First-principles data

With PBE, we obtain for CdAg₂Ge (Fm3̄m) a near-Fermi-level density of states (DOS, window half-width ≈ 0.2 eV) of 0.341 states/eV per atom, an avg. Fermi velocity vF of 9.605 10⁵ m/s, an elastic tensor component C11 of 65.85 GPa, an elastic tensor component C12 of 74.51 GPa, an elastic tensor component C44 of 13.04 GPa and a direction-averaged ωp of 6.433 eV. With PBE, we obtain for TiTaAlC (P6̄m2) a density of 7.811 g cm⁻³, a ⟨dNN⟩ of 2.329 Å, a lattice parameter a of 3.079 Å and a unit-cell edge length c of 27.73 Å. With PBEsol, we obtain for Nb₃Co₃SnGeSi₂ (Pm) (uniaxial strain ∥ [100]: +1%) a calculated bandgap of 0.00 eV. With PET-OMAD-S (machine-learned potential), we obtain for alpha-LiH2N (I-4) (+1.5% shear strain between [001] and [110]) an energy difference ΔE with respect to the unstrained lattice of 0.053 meV/atom and a shear stress τ of 0.185 GPa. With PBE+D3(BJ)-ATM, we obtain for NaLiTe2 (P3m1) a calculated bandgap of 0.00 eV. With HSE06, we obtain for ordered Sn₀.₇₅Ge₀.₂₅O₂ (Cmmm) a calculated bandgap of 2.74 eV. Calculations on IrRhCo2 (Cm) (+2% uniaxial strain along [010], other dimensions held) with optB86b-vdW yield a near-Fermi-level density of states (DOS, window half-width ≈ 0.2 eV) of 1.479 states/eV per atom, an avg. Fermi velocity vF of 3.017 10⁵ m/s, a DOS spin polarization near EF of -7.60 % and a maximum local spin moment of 1.196 μ_B. Calculations on ordered Si₀.₅Ge₀.₅ (P6̄m2) (-0.5% equibiaxial strain in (101̄0)) with MACE-MPA-0 (machine-learned potential) yield a lowest zone-centre optic mode frequency (negative when imaginary) of 92.48 cm-1. With PBE, we obtain for rhombohedral antimony (external pressure of 3 GPa) (remark: doubtful) a near-Fermi-level density of states (DOS, window half-width ≈ 0.2 eV) of 0.116 states/eV per atom. With r2SCAN, we obtain for BC8 carbon (-1.2% equibiaxial strain in (110)) an atomic volume of 5.5 Å3/atom. Measurements on unstrained C (Fd-3m) find a volume of 5.67 Å³/atom (303 K, diffraction). Calculations on FeSiAs (F4̄3m) with PBE yield a near-Fermi-level density of states (DOS, window half-width ≈ 0.2 eV) of 0.778 states/eV per atom and an avg. Fermi velocity vF of 3.422 10⁵ m/s. With r2SCAN+rVV10, we obtain for La₃LuO₆ (Cm) an atomic volume of 15.4 Å3/atom. Calculations on HfTaSi (Ima2) with PBE (remark: doubtful: it includes the strain energy of another functional's geometry) yield an enthalpy of formation of -0.63 eV per atom. Calculations on WSi₃C₄ (P3m1) with r2SCAN (remark: without LO-TO splitting) yield a maximum zone-center phonon frequency (no LO-TO splitting) of 843 cm-1. Calculations on InAl3 (Cmmm) with PBEsol yield a near-Fermi-level density of states (DOS, window half-width ≈ 0.2 eV) of 0.401 states/eV per atom, an avg. Fermi velocity vF of 11.45 10⁵ m/s, a Hill-averaged shear modulus GH of 17.05 GPa, an E_VRH of 47.07 GPa, a VRH Poisson's ratio of 0.380 and a polycrystalline longitudinal sound velocity of 4.505 km s⁻¹. Calculations on SrCaZrTiO6 (P4/n) (+2.4% uniaxial strain along [110], other dimensions held) with PBE yield an energy difference ΔE with respect to the unstrained lattice of 5.622 meV/atom and a σ (uniaxial, tension positive) of 6.019 GPa. With PET-OMat-S (machine-learned potential), we obtain for Cd₄MnS₅ (R3m) (-2% equibiaxial strain in (0001)) an atomic volume of 24.7 Å3/atom. Calculations on La₂AlInGeSi (Imm2) (uniaxial strain ∥ [100]: -0.75%) with PBEsol yield an atomic volume of 23.7 Å3/atom. With LDA (VWN), we obtain for a sheet of HfSnS4 a calculated bandgap of 0.21 eV. With PBEsol, we obtain for ordered Ga₁.₅Al₀.₅O₃ (R3) a static relative permittivity of 13.8. With r2SCAN, we obtain for ScInAlN₃ (P3m1) (uniaxial strain ∥ [112̄0]: +0.75%) (remark: doubtful) an electron band mass of 0.67 m_0. With PET-OMat-S (machine-learned potential), we obtain for wurtzite InSb (P63mc) (+1% biaxial strain in the (11-20) plane) an atomic volume of 37.0 Å3/atom. Measurements on unstrained InSb (F-43m) find a volume of 33.98 Å³/atom (diffraction). With PET-MAD-S 1.6 (machine-learned potential), we obtain for Hf₂ZrO₆ (P3̄m1) (external pressure of 10 GPa) an atomic volume of 10.4 Å3/atom. With MS2, we obtain for HfTa2MoC4 (Pmm2) a near-Fermi-level density of states (DOS, window half-width ≈ 0.2 eV) of 0.342 states/eV per atom.